According to PET-OMAD-S+D3(BJ) (machine-learned potential), HgGaBr4 (P-1) has a lowest zone-center optical phonon frequency (negative if imaginary) of 21.83 cm-1. According to HSE06+D3, SiCl4 (I-43m) has a calculated smallest valence-to-conduction band gap at the same k-point of 7.675 eV, a direction-averaged hole mass mh (harmonic mean) of 2.727 m_0 and a median optical transition energy E_med of 12.11 eV. According to HSE06, MgSc2SiSe6 (R-3) has a volume of 22.7 Å3/atom. At the HSE06 level, Pd6In (R-3) (lattice fixed to that of Au6In) shows a DOS within ~0.2 eV of EF of 0.661 states/eV per atom. At the HSE06 level, Sr2TaNO3 (Immm) ((001) plane strained biaxially by +3%) shows a calculated Eg of 1.79 eV. According to r2SCAN+D3(BJ), C6H18Si2Te (C2/c) has a formation energy per atom of -0.25 eV per atom. According to LC-ωPBE, Ag2GeS3 (Cmc2_1) (-3.6% axial strain in the [010] direction) has a calculated Eg of 6.88 eV. Measurements on Ag2GeS3 (Cmc21) find an optical gap of 2.04 eV (extrapolated as for an indirect gap, at an unstated temperature, by diffuse reflectance, on a polycrystalline sample). At the r²SCAN level, GaTaO4 (P1) shows a calculated Eg of 3.40 eV. Experiment gives GaTaO4 (P2/c) a band gap of 4.61 eV (powder, diffuse reflectance).